DFT results

As measured, PdCu (Pm-3m) has a band gap of 0 eV (metallic, no gap). We ran r2SCAN+rVV10 on B2 PdCu (Pm-3m) and found that its computed E_g is 0.0 eV.